{"formula": "SrAl2P2", "sg": "P63/mmc", "xc": "PBEsol", "average volume per atom [Å^3/atom]": 22.4}
{"formula": "CaPdO3", "sg": "P63/mmc", "case": "at 8 GPa", "xc": "r²SCAN-L", "average volume per atom [Å^3/atom]": 11.9}
{"formula": "rhombohedral RuCo₄NiTi₂", "sg": "#166", "xc": "PET-OMat-S (machine-learned potential)", "average volume per atom [Å^3/atom]": 12.5}
{"formula": "tetragonal FeNiAl₂", "sg": "#123", "xc": "HSE06", "average volume per atom [Å^3/atom]": 11.5}
{"formula": "monoclinic Fe₂Pt₃Pd₇", "sg": "#12", "xc": "HSE06", "average volume per atom [Å^3/atom]": 14.7}
{"formula": "tetragonal Pd₄Cu₃Ge", "sg": "#139", "xc": "PBEsol", "average volume per atom [Å^3/atom]": 13.3}
{"formula": "monoclinic Sn₆Ge₇Pb₃", "sg": "#6", "xc": "PBEsol", "average volume per atom [Å^3/atom]": 30.3}
{"formula": "cubic Xe", "sg": "#225", "case": "at p = 4 GPa", "xc": "HSE06+D3", "average volume per atom [Å^3/atom]": 43.0}
{"formula": "tetragonal Be₂CuScTe₄", "sg": "#121", "xc": "HSE06", "average volume per atom [Å^3/atom]": 26.3}
{"formula": "orthorhombic Mo₃PtB₄", "sg": "#47", "xc": "SG4", "average volume per atom [Å^3/atom]": 10.2}
{"formula": "rhombohedral Sc₄LiCu₂Zn", "sg": "#166", "xc": "PET-MAD-S 1.6 (machine-learned potential)", "average volume per atom [Å^3/atom]": 17.7}
{"formula": "Pd4Cu5", "sg": "Immm", "xc": "HSE06", "average volume per atom [Å^3/atom]": 13.4}
{"formula": "orthorhombic Fe₅Al₃", "sg": "#65", "case": "+0.75% strain applied along the [001] axis", "xc": "PBEsol", "average volume per atom [Å^3/atom]": 11.2}
{"formula": "tetragonal Ba₂ScO₄", "sg": "#139", "xc": "SevenNet-l3i5 (machine-learned potential)", "average volume per atom [Å^3/atom]": 17.2}
{"formula": "CoPt4Ni3", "sg": "I4/mmm", "case": "at 4.5 GPa", "xc": "PBEsol", "average volume per atom [Å^3/atom]": 12.6}
{"formula": "triclinic C₆H₂B₂Cl₂O₄", "sg": "#2", "case": "at p = 2 GPa", "xc": "HSE06+D3(BJ)", "average volume per atom [Å^3/atom]": 11.5, "observed": "C6H2B2Cl2O4 (P-1) at ambient pressure: volume = 13.04 Å³/atom (100 K, diffraction)"}
{"formula": "monoclinic PdCo₂Sn₄", "sg": "#12", "case": "-0.8% biaxial strain parallel to (100)", "xc": "MACE-MPA-0 (machine-learned potential)", "average volume per atom [Å^3/atom]": 18.7}
{"formula": "La2MnCo3P4", "sg": "P-4m2", "xc": "SCAN+rVV10", "average volume per atom [Å^3/atom]": 14.8}
{"formula": "W2ReSSe5", "sg": "Cm", "case": "-1.5% biaxial strain in the (001) plane", "xc": "rev-vdW-DF2", "average volume per atom [Å^3/atom]": 19.6}
{"formula": "Mn2CoSn3", "sg": "Cmmm", "xc": "PBEsol", "average volume per atom [Å^3/atom]": 17.5}
{"formula": "orthorhombic NiCu₅", "sg": "#65", "case": "at p = 5 GPa", "xc": "PBEsol", "average volume per atom [Å^3/atom]": 10.8}
{"formula": "rhombohedral Ba₃SiS₄O", "sg": "#160", "case": "at p = 0.5 GPa", "xc": "PET-OMAD-S (machine-learned potential)", "average volume per atom [Å^3/atom]": 26.9}
{"formula": "tetragonal Ca₇Bi₃O₂", "sg": "#139", "case": "+1.6% biaxial strain parallel to (001)", "xc": "r²SCAN+D3(BJ)", "average volume per atom [Å^3/atom]": 24.8}
{"formula": "Cu9In4", "sg": "P-43m", "case": "at 2.5 GPa", "xc": "r2SCAN", "average volume per atom [Å^3/atom]": 14.2}
{"formula": "orthorhombic Fe₄Pt₃Ni", "sg": "#47", "xc": "PBEsol", "average volume per atom [Å^3/atom]": 12.8}
{"formula": "zincblende BeSe", "sg": "#216", "case": "-2% biaxial strain parallel to (111)", "xc": "GFN1-xTB (tight binding)", "average volume per atom [Å^3/atom]": 16.4}
{"formula": "tetragonal ordered In₀.₅Al₀.₅Se", "sg": "#123", "xc": "PBEsol", "average volume per atom [Å^3/atom]": 22.4}
{"formula": "orthorhombic Mn₂HfTeO₈", "sg": "#65", "case": "spin-polarized, FM", "xc": "mBEEF", "average volume per atom [Å^3/atom]": 11.1}
{"formula": "monoclinic Co₃RuAl₂", "sg": "#8", "xc": "PBEsol", "average volume per atom [Å^3/atom]": 11.7}
{"formula": "monoclinic AuMnS₂", "sg": "#13", "xc": "PET-OMat-S (machine-learned potential)", "average volume per atom [Å^3/atom]": 17.6}
{"formula": "Cd2Zn5Te7", "sg": "R3m", "xc": "MACE-MPA-0 (machine-learned potential)", "average volume per atom [Å^3/atom]": 31.8}
{"formula": "orthorhombic Sc₂Te₃", "sg": "#42", "xc": "r²SCAN+D3(BJ)", "average volume per atom [Å^3/atom]": 30.4, "observed": "Sc2Te3 (Fddd): volume = 29.41 Å³/atom (298 K, diffraction)"}